Computed values

DFT-PBE run on Sc2Au2InBi [I-42d] finished: mass density = 9.30 g/cm³, formation energy ΔE_cp relative to the most competing phases = 10 meV atom⁻¹, cohesive energy = 3.84 eV atom⁻¹
constrained RPA (on r²SCAN's bands without spin) run on Cu2BeO3 [I-4m2], bands: r2scan finished: U_cRPA (frontier d bands) = 3.3 eV, U/W (cRPA, frontier d bands) = 2.27, ratio of the intersite electron-transfer energy cost to the hopping-induced orbital broadening = 1.99
DFT-PBE run on NdNiGa2 [Cmmm] finished: G-modulus = 48.2 GPa, E = 123 GPa
r²SCAN+U run on MoO3 [Cmcm] finished: cell volume per atom = 14 Å^3/atom [experiment: MoO3 (Pnma): volume 12.69 Å³/atom (diffraction)]